{"formula": "L12 InPt3", "sg": "No. 221", "case": "(111) biaxial strain, ε = +0.8%", "xc": "r²SCAN", "mean atomic volume [Å³ per atom]": 16.3, "experimental value": "unstrained InPt3 (Pm-3m): volume 15.86 Å³/atom (diffraction)"}
{"formula": "layered LiMoO2", "sg": "No. 166", "case": "under an applied pressure of 4 GPa", "xc": "r²SCAN", "mean atomic volume [Å³ per atom]": 8.7}
{"formula": "LaScTa2O8", "sg": "C2", "xc": "MACE-MPA-0 (machine-learned potential)", "mean atomic volume [Å³ per atom]": 12.8}
{"formula": "C2NiSc", "sg": "No. 38", "xc": "SevenNet-l3i5 (machine-learned potential)", "mean atomic volume [Å³ per atom]": 10.7}
{"formula": "boron phosphide", "sg": "No. 187", "case": "uniaxial strain ε = -1% along [1-100]", "xc": "r2SCAN+rVV10", "mean atomic volume [Å³ per atom]": 16.3, "experimental value": "unstrained BP (F-43m): volume 11.77 Å³/atom (diffraction)"}
{"formula": "As2Fr4Zn", "sg": "No. 166", "xc": "PET-MAD-S 1.6 (machine-learned potential)", "mean atomic volume [Å³ per atom]": 46.0}
{"formula": "As2CaCdRb2", "sg": "No. 115", "xc": "GGA-PBEsol", "mean atomic volume [Å³ per atom]": 30.6}
{"formula": "LaMnP2Ru", "sg": "No. 119", "xc": "HISS", "mean atomic volume [Å³ per atom]": 16.4}
{"formula": "C4GePb2Si2Sn", "sg": "No. 1", "case": "uniaxial strain ε = +0.5% along [001]", "xc": "r²SCAN", "mean atomic volume [Å³ per atom]": 16.2}
{"formula": "CsCl-type InLa", "xc": "r2SCAN+D3(BJ)", "mean atomic volume [Å³ per atom]": 30.4}
{"formula": "B2NP", "sg": "No. 115", "case": "(001) biaxial strain, ε = +1%", "xc": "WC", "mean atomic volume [Å³ per atom]": 8.8}
{"formula": "HfMo2Ta", "sg": "No. 225", "xc": "SevenNet-0 (machine-learned potential)", "mean atomic volume [Å³ per atom]": 17.7}
{"formula": "HfMnAuRh", "sg": "F-43m", "xc": "r²SCAN", "mean atomic volume [Å³ per atom]": 16.9}
{"formula": "Mg4S2Se3Zn", "sg": "No. 44", "case": "(001) biaxial strain, ε = -1.5%", "xc": "PET-MAD-S 1.6 (machine-learned potential)", "mean atomic volume [Å³ per atom]": 23.9}
{"formula": "Al2GaN3", "sg": "No. 44", "case": "uniaxial strain ε = +0.75% along [001]", "xc": "r²SCAN", "mean atomic volume [Å³ per atom]": 10.8}
{"formula": "HfMoNiZr", "sg": "No. 99", "xc": "GGA-PBEsol", "mean atomic volume [Å³ per atom]": 16.8}